Computed values

Within AM05, orthorhombic CaNa₂KH₅ (Immm) is found to have an atomic volume of 17.4 A^3/atom. Within PBEsol, tetragonal MgF₂ ([001], [110] shear strain component = +1.5%) (remark: without LO-TO splitting) is found to have a maximum zone-center phonon frequency (no LO-TO splitting) of 507 1/cm. Measurements on unstrained MgF2 (P42/mnm) find a highest zone-centre phonon of 515 cm⁻¹ (polarized Raman scattering at room temperature). orthorhombic Hg₅ZnLa₂Si₂ (Amm2) was studied in AM05 (remark: doubtful: it includes the strain energy of another functional's geometry), where its E_form equals -0.36 eV per atom. tetragonal CuAg₂Pd₅ (I4/mmm) was studied in PBEsol, where its lowest ω_opt(Γ) (< 0 if imaginary) equals 76.52 1/cm, its basal-plane ρ_e-ph at 300 K equals 4.359 micro-ohm cm, its phonon resistivity ρ_ph parallel to c at T = 300 K equals 5.580 micro-ohm cm, its electron-phonon coupling constant λ equals 0.165 and its electronic mean free path ℓ at 300 K equals 22.33 nm. Within r²SCAN, monoclinic In₅P₂AsNSb (Cm) is found to have an avg. distance from As to its 4 NNs of 2.636 Å and an avg. distance from N to its 4 NNs of 2.261 Å. Within r²SCAN, orthorhombic InAu₃ (Pmmn) ((001) in-plane biaxial strain of +1.5%, no out-of-plane cell relaxation) is found to have a lowest ω_opt(Γ) (< 0 if imaginary) of 35.40 1/cm. Within r²SCAN, W2GaC (R3m) is found to have an a of 2.995 Å, a lattice parameter c of 20.22 Å, a D_calc of 14.26 g/cm3, a mean NN distance of 2.279 Å, a shortest center-to-vertex distance in the Ga coordination polyhedron of 2.731 Å and a longest Ga–X distance (X = first-shell neighbor) of 2.995 Å. Within PET-OMat-S (machine-learned potential), MoSi2-type PdZr₂ is found to have a lowest ω_opt(Γ) (< 0 if imaginary) of 114.4 1/cm.